Computed values

PtVO4 (I4_1md) by r2SCAN+U -> largest local moment 0.88 μ_B, μ_0M_s 0.00 T, energy of the lowest non-ferromagnetic order relative to the ferromagnetic state -4 meV per magnetic atom
Sr3FeO6 (P21/c), (001) surface by r2SCAN -> surface energy σ 0.52 J/m2
Nb8Mn(301) slab (I4/mmm) by r2SCAN -> work function 4.48 eV
Mg3MoN4 (Pmn21) by AFQMC on the volume (with the RPA's size correction) -> B_AFQMC 117 GPa, volume from auxiliary-field quantum Monte Carlo 12.89 A^3/atom, AFQMC volume correction 0.9 %
Mn2Rh (Cmcm), (151) surface by r2SCAN -> surface energy σ 2.04 J/m2
MnVOF5·4H2O (P21) by r2SCAN+U+rVV10 -> ΔH_f -1.79 eV atom⁻¹
Ti2NbC (C2/m) by r2SCAN -> G-modulus 55 GPa, Young's modulus 148 GPa
MgGa2SnN4 (I-42m) by AFQMC on cohesion (with the RPA's size correction) -> AFQMC cohesive energy 4.34 eV atom⁻¹, correlation fraction of the cohesive energy (E_coh^corr/E_coh) 48.6 %
Ba3SnN(21-30) slab (P6_3/mmc) by r2SCAN+rVV10 -> surface energy σ 0.59 J/m2
BaSnS2 (P2_1/c) by r2SCAN+rVV10 -> G-modulus 17 GPa, Young's modulus 44 GPa
PbMgGa2N4 (I-42m) by HSE06 -> theoretical energy gap 1.59 eV
NaCuS2 (Cccm) by r2SCAN -> ΔH_f -0.55 eV atom⁻¹
Co6Sn2B (Fm-3m) by the filling of voids (a learned potential's choice of filling) -> hydrogen uptake in atoms per formula unit 1
rhombohedral double perovskite Ba2BiTaO6, no spin by r2SCAN -> ρ_calc 8.01 g/cm³, E_coh per atom 5.91 eV atom⁻¹
L10 FePt (P4/mmm) by r2SCAN+DMFT at 600 K with a fixed double counting -> magnetic-ion contribution to the states at the poorer edge of the DMFT gap (0 if there is no gap or a wide band sets it) 0.00 %
cubic perovskite BaSnO3 by AFQMC on cohesion (against r2SCAN) -> ΔE_coh (AFQMC − DFT) -0.01 eV atom⁻¹
Cs4KHg3F12 (Im-3m) by r2SCAN -> largest local moment 0.12 μ_B, μ_0M_s 0.03 T, modulus of the electron spin polarization P(E_F) 99 %
CaRh3Sn2 (P6/mmm) by r2SCAN -> magnetization M 0.00 μ_B/atom
TiMoN2 (Pnma) by PBEsol+DMFT at 600 K, paramagnetic -> DMFT mass enhancement 1.14, coefficient of the T-linear electronic heat capacity per formula unit in DMFT 4.1 mJ/(mol K²), equal-time local moment from DMFT 1.672 μ_B, long-time local moment from DMFT 0.09 μ_B, theoretical paramagnetic-phase band gap from dynamical mean-field theory 0.0 eV
Pt5InSi (P4/mmm), (113) surface by PBEsol -> work function 5.09 eV
BaRh5As3(021) slab (Cmcm) by r2SCAN -> surface energy σ 1.34 J/m2
Sr2H3I (P-3m1), (10-11) surface by r2SCAN -> surface energy σ 0.35 J/m2
AgGaTeS (Cc) by HSE06 -> theoretical minimum direct band gap 1.63 eV
TiNi (I4/mmm) by r2SCAN -> magnetization M 0.00 μ_B/atom
delafossite CuFeO2 (R-3m) by r2SCAN+U -> compression modulus 159 GPa; vs lab value: bulk modulus = 156 GPa (delafossite, powder, 3rd-order Birch-Murnaghan fit, high-pressure XRD)
orthorhombic NaClO4 by r2SCAN -> volume per atom 13.2 A^3/atom; vs lab value: volume = 13.58 Å³/atom (diffraction)
tetragonal WO3 (P4/nmm) by r2SCAN -> volume per atom 13.9 A^3/atom; vs lab value: volume = 13.83 Å³/atom (diffraction)
Rb2LiCl3 (Cmcm) by r2SCAN+rVV10 -> magnetization M 0.00 μ_B/atom
Fe6AlGe (P4/mmm) by r2SCAN -> magnetization M 1.84 μ_B/atom
defect chalcopyrite HgGa2S4 (I-4) by r2SCAN -> ρ_calc 4.85 g/cm³, ΔE vs. competing phases -28 meV per atom, E_coh per atom 3.24 eV atom⁻¹; vs lab value: density = 5 g/cm³ (defect chalcopyrite)
Cu2HgSnTe3Se(001) slab (Cm) by r2SCAN -> surface energy σ 0.28 J/m2
tetrahedral LiFeO2 by r2SCAN+U -> ΔH_f -1.94 eV atom⁻¹; vs lab value: LiFeO2 (alloy, Fm-3m): formation enthalpy = -750.7 kJ/mol (solution calorimetry)